DFT results

According to MS-PBEl, Zr3Fe2Cu (P4/mmm, no. 123) has a near-Fermi-level density of states (DOS, window half-width ≈ 0.2 eV) of 0.537 states/eV per atom.

According to r2SCAN+D3(BJ), SrHgGeSe4 (Ama2) (at 3 GPa) has an average electron effective mass of 0.43 m₀.

At the PBEsol level, CrNiF6 (R-3) (-1% biaxial strain in the (0001) plane) shows an atomic volume of 11.2 Å³/atom.

According to PBEsol, Cd2AuZn3 (R-3m, no. 166) ((0001) plane strained biaxially by +2%, remaining dimensions unchanged) has a calculated E_gap of 0.00 eV.

According to HSE06, Ba3Mn2O5 (Immm) has a net magnetic moment μ of 0.69 μ_B/atom.

According to GW (G₀W₀@r2SCAN), SrAu2GeO4 (I222, no. 23) has a calculated minimum vertical band gap of 2.542 eV and an optical transition energy (median) of 7.230 eV.

At the r2SCAN+rVV10 level, La4TiAsTe2 (P2/m) shows a formation energy from the elements of -1.11 eV atom⁻¹.

At the PBEsol level, Ga4P2AsSb (P3m1, no. 156) (+1.5% equibiaxial strain in (0001)) shows a strain energy E_s of 4.713 meV/atom and an average in-plane stress (tensile positive) of 2.290 GPa.

At the optB86b-vdW+U+SOC level, GdOCl (P4/nmm, no. 129) (-1.5% uniaxial strain parallel to [001]) shows a largest single-site spin moment (m_max) of 6.803 μ_B and a max. abs. orbital moment on a single atom of 0.009 μ_B.

According to BLYP, Pt5SnSb (P4/mmm) (remark: doubtful: it includes the strain energy of another functional's geometry) has a formation energy from the elements of -0.08 eV atom⁻¹.

At the rev-vdW-DF2 level, ReSSe (P3m1) shows a near-Fermi-level density of states (DOS, window half-width ≈ 0.2 eV) of 0.887 states/eV per atom, a G_H of 18.89 GPa, an aggregate Young's modulus Y (VRH) of 49.09 GPa, a C11 of 78.91 GPa, a C12 of 10.17 GPa and a C13 of 32.97 GPa.

Measurements on SnO (P4/nmm) find a volume of 17.48 Å³/atom (diffraction). At the r2SCAN+rVV10 level, SnO (I4/m, no. 87) shows an atomic volume of 21.3 Å³/atom.